First-principles data

Formula & Symmetry & Case & Functional & Remark & Result & experiment \\
\hline
paraelectric CsH$_2$PO$_4$ & - & +2.25% shear strain between [001] and [010] & SevenNet-0 (machine-learned potential) & - & total energy per atom referenced to zero strain -1.533 meV/atom; shear stress σ$_s$ -0.083 GPa & - \\
B2 CoGa & Pm-3m & -3.6% uniaxial strain along [110] & AM05 & - & cell volume per atom 11.4 Å3/atom & unstrained CoGa (Pm-3m): volume 11.92 Å³/atom (diffraction) \\
ZnMgO$_2$ & Pmn2$_1$, orthorhombic & +3% uniaxial strain along [001] & r2SCAN & - & calculated E$_{gap}$ 2.18 eV & Mg0.5Zn0.5O (alloy): band gap 4.5 eV (film, metastable solid solution) \\
Ti$_3$WSi$_4$ & Pmm2, orthorhombic & -0.5% uniaxial strain along [001] & PET-MAD-S 1.6 (machine-learned potential) & - & total energy per atom referenced to zero strain 0.262 meV/atom; uniaxial stress (+ tensile, − compressive) -0.604 GPa & - \\
InSc$_4$N$_5$ & R-3m, rhombohedral & -1.6% biaxial strain in the (0001) plane & PBE & - & total energy per atom referenced to zero strain 9.015 meV/atom; average in-plane stress (tensile positive) -7.613 GPa & - \\
Co3Ga2Sn2 & Cm & - & LDA & - & calculated E$_{gap}$ 0.00 eV & - \\
Mn4Te3Se & R-3m & +1.5% uniaxial strain along [0001], other dimensions held & MACE-MPA-0 (machine-learned potential) & - & total energy per atom referenced to zero strain 1.224 meV/atom; uniaxial stress (+ tensile, − compressive) 1.126 GPa & - \\
SrBaF$_4$ & P4/nmm, tetragonal & -0.5% biaxial strain in the (001) plane & PBEsol & - & strain perpendicular to the (001) plane 0.416 % & - \\
CdSnAs2 & P3m1 & at 2 GPa & PBE+D3 & - & average DOS within approximately ±0.2 eV of the Fermi level 0.201 states/eV per atom; average Fermi velocity 3.055 10⁵ m/s & - \\
Al$_2$RhTi & I4/mmm, tetragonal & - & LDA & - & net magnetic moment μ 0.31 μ_B/atom & - \\
HfSiC$_2$ & P3m1, trigonal & - & PET-OMat-S (machine-learned potential) & - & G$_H$ 46.37 GPa; Young's modulus (Voigt–Reuss–Hill average) 127.1 GPa; single-crystal elastic constant C11 286.2 GPa; single-crystal elastic constant C12 96.62 GPa; single-crystal elastic constant C13 94.34 GPa; single-crystal elastic constant C33 333.9 GPa & - \\
cubic NbAgO$_3$ & - & - & HSE06@PBE & - & calculated smallest direct gap 3.663 eV & NbAgO3 (Pbcm): optical gap 2.8 eV (roughly, at an unstated temperature, by optical absorption, on a polycrystal) \\
OsCa$_2$H$_6$ & Fm-3m, cubic & +2% biaxial strain in the (110) plane & PBEsol & without LO-TO splitting & highest optical phonon frequency at Γ 1925 cm^-1 & - \\
CrWSb2 & P-3m1 & - & PBE & - & net magnetic moment μ 0.94 μ_B/atom & - \\
Ni$_3$Pd$_2$PtFe$_2$ & Pmm2, orthorhombic & - & PET-OMat-S (machine-learned potential) & - & E$_f$ -0.11 eV per atom & - \\
TiMoAl6 & Cmmm & - & PBEsol & - & E$_f$ -0.37 eV per atom & - \\
SiGe & C2/m, monoclinic & - & HSE06@PBE & - & calculated E$_{gap}$ 1.05 eV & Si0.5Ge0.5 (alloy, amorphous): optical gap 1.43 eV (film, hydrogenated a-Si,Ge:H, about 50 at.% Ge, magnetron sputtered, Tauc plot) \\
Ni$_2$SrGe$_2$ & I4/mmm, tetragonal & +2% uniaxial strain along [001] & PBE & - & cell volume per atom 18.4 Å3/atom & - \\
Al4TeSe2S & - & sheet, +4% uniaxial strain in its plane, at right angles to a shortest lattice vector & PBE+D3(BJ) & - & hole conductivity effective mass (directional harmonic mean) 0.237 mₑ; total energy per atom referenced to zero strain 10.21 meV/atom; in-plane uniaxial stress (+ tensile, − compressive) 2.611 N/m & - \\
TaAl5 & R-3c & - & LDA & - & average DOS within approximately ±0.4 eV of the Fermi level 0.270 states/eV per atom & - \\
Tl$_2$Zr$_3$Mg$_3$ & Amm2, orthorhombic & - & LDA & - & ρ$_{calc}$ 7.457 g/cm3; mean NN distance 2.959 Å; lattice parameter a 4.900 Å; unit-cell edge length b 6.449 Å; lattice constant c 10.65 Å; average Zr-site bond length (12 nearest neighbors) 3.111 Å & - \\
TiPt7Si8 & Pm & - & r2SCAN & - & E$_f$ -0.67 eV per atom & - \\
AlScLa$_2$O$_6$ & P4/mmm, tetragonal & - & PBE & - & calculated E$_{gap}$ 2.80 eV & - \\
HfSnO4 & P-4m2 & - & MS2 & - & calculated E$_{gap}$ 2.18 eV & - \\